DFT results

compound & symmetry & system & experiment & theory & remark & result \\
\hline
Pd5CuSn2 & Pbam & neutral Pd vacancy (site 1 of 3), 32-atom cell & - & HSE03 & - & near-Fermi-level density of states (DOS, window half-width ≈ 0.4 eV) 0.314 states/eV per atom \\
tetragonal NiPt (001) & No. 141 & 3.8 Å film & - & HSE06 & doubtful & WF 5.23 eV \\
orthorhombic Mg$_2$NiO$_4$ & No. 74 & Pd-for-Ni substitution, 1 in 8 & - & r2SCAN & - & unit-cell parameter a 5.812 Å; unit cell dimension b 5.819 Å; lattice constant c 8.385 Å; average bond length at the dopant site (6 nearest neighbors) 2.013 Å; relative change in volume per atom 1.048 % \\
Cd3InAlO6 & R3m & neutral Cd vacancy (site 3 of 3), 33-atom cell & - & AM05 & doubtful: the moment doesn't fit the electron count, so bands are partly filled on this k-mesh & theoretical max. energy gap near E$_F$ 0.346 eV; theoretical occupied-unoccupied gap 0.000 eV \\
MgHfO3 & R-3 & - & - & HSE06 & - & average volume per atom 11.4 Å3/atom \\
monoclinic Rb$_4$ZnCdPbSn & No. 8 & - & - & MACE-MPA-0 (machine-learned potential) & - & compression modulus 10 GPa \\
hexagonal ZrNbAlC & No. 187 & - & - & r2SCAN & - & unit-cell parameter a 3.195 Å; lattice constant c 14.30 Å; mass density 5.862 g/cc; average nearest-neighbor distance 2.410 Å; shortest interatomic contact 2.206 Å \\
In7GaP7Sb & Cm & neutral P vacancy (site 4 of 7), 32-atom cell, from the pure elements & - & PET-OMat-S (machine-learned potential) & - & E$_f$ 1.98 eV \\
triclinic Mg$_5$Pt$_4$Zn$_4$ & No. 2 & - & - & HSE06 & - & near-Fermi-level density of states (DOS, window half-width ≈ 0.4 eV) 0.229 states/eV per atom \\
HgTl4S2 & P-1 & - & - & r²SCAN+SOC & doubtful & CBM effective mass 0.23 m_e \\
NaLi2AsO4 & Pmn21 & (010) surface, 10.4 Å film & - & TM & doubtful: it includes the strain energy of another functional's geometry & specific surface energy 0.53 J m-2 \\
orthorhombic Ce$_2$Ru$_2$Al (010) & No. 64 & 9.9 Å film & - & r2SCAN & - & near-Fermi-level density of states (DOS, window half-width ≈ 0.2 eV) 2.321 states/eV per atom \\
Ba2IrO6Zn & Fm-3m, #225 & - & - & HISS & not the ground state & theoretical occupied-unoccupied gap 2.276 eV; maximum local spin moment 1.526 Bohr magnetons \\
cubic RuFeRhGa (110) & No. 216 & 8.4 Å film & - & PBEsol & - & theoretical band gap 0.00 eV \\
monoclinic Sc$_3$Se$_2$S$_2$ & No. 12 & - & - & MACE-MPA-0 (machine-learned potential) & - & formation energy -1.84 eV/atom \\
FrNiBr3 & P63/mmc & neutral Ni vacancy, 30-atom cell & - & HSE06 & - & theoretical max. energy gap near E$_F$ 2.797 eV; theoretical occupied-unoccupied gap 0.034 eV; net spin magnetic moment per cell 8 Bohr magnetons; maximum local spin moment 1.634 Bohr magnetons \\
CaPd4Ge2 & P42/mnm & Li substituting for Pd, 1 in 16 & - & r2SCAN & - & substitution energy 0.20 eV \\
hexagonal YAuSi & No. 194 & neutral antisite Au on the Si sublattice, 24-atom cell & - & r2SCAN & - & mean outward NN displacement Δr around the defect 0.205 Å; largest displacement of a host atom 0.205 Å \\
tetragonal YMnGe & No. 129 & - & - & PBEsol & - & softest optical mode frequency at q = 0 (negative if unstable) 111.9 1/cm \\
monoclinic Sc$_6$InS$_4$ & No. 11 & - & - & BEEF-vdW & - & near-Fermi-level density of states (DOS, window half-width ≈ 0.4 eV) 0.612 states/eV per atom \\
AuSn & Pnma & - & - & HSE06 & - & near-Fermi-level density of states (DOS, window half-width ≈ 0.4 eV) 0.355 states/eV per atom \\
orthorhombic V$_3$C & No. 62 & - & - & PBEsol & - & softest optical mode frequency at q = 0 (negative if unstable) 145.1 1/cm \\
monoclinic Nb$_5$GaSb$_2$ & No. 15 & - & - & BEEF-vdW & - & near-Fermi-level density of states (DOS, window half-width ≈ 0.4 eV) 0.605 states/eV per atom \\
MgZn2O3 & P3m1 & Ag substituting for Zn (site 4 of 4), 1 in 16 & - & r2SCAN & - & unit-cell parameter a 3.256 Å; lattice constant c 15.62 Å; average bond length at the dopant site (4 nearest neighbors) 2.197 Å; relative change in volume per atom 1.209 % \\
trigonal Rb$_3$NaMo$_2$O$_8$ & No. 164 & Ta-for-Mo substitution, 1 in 6 & undoped Rb3NaMo2O8 (P-3m1): optical gap = 4.84 eV (UV-vis-NIR diffuse reflectance edge) & HSE06 & - & theoretical max. energy gap near E$_F$ 4.740 eV; theoretical occupied-unoccupied gap 1.122 eV; net spin magnetic moment per cell 1 Bohr magnetons; maximum local spin moment 0.543 Bohr magnetons \\
trigonal Au$_4$In$_3$Sb$_3$ (11$\bar{2}$0) & No. 156 & 9.1 Å film & - & BEEF-vdW & doubtful: it includes the strain energy of another functional's geometry & specific surface energy 0.41 J m-2 \\
hexagonal Ti$_3$Sn & - & Pb-for-Sn substitution, 16.7% Pb & - & r²SCAN+rVV10 & - & near-Fermi-level density of states (DOS, window half-width ≈ 0.4 eV) 1.109 states/eV per atom \\
rhombohedral Hf$_2$Te$_3$ & No. 148 & neutral Hf-site vacancy (7-fold site), 30-atom cell, Te-rich & - & PBEsol & - & E$_f$ -0.42 eV \\
tetragonal Ni$_2$InZn & No. 139 & - & - & PET-OMat-S (machine-learned potential) & - & average volume per atom 13.8 Å3/atom \\
monoclinic BaSr$_2$CaSe$_4$ & No. 10 & Sb-for-Se substitution (next to 2 Ba, 1 Ca and 3 Sr), 1 in 16 & - & N12 & doubtful: it includes the strain energy of another functional's geometry & substitution energy 3.49 eV \\
Ti2AgAl3 & P3m1 & - & - & HSE12s & - & near-Fermi-level density of states (DOS, window half-width ≈ 0.2 eV) 0.476 states/eV per atom \\
Co2Pd2Ni & R3m & (11-20) surface, 3.9 Å film & - & HSE06 & doubtful: it includes the strain energy of another functional's geometry & specific surface energy 1.41 J m-2 \\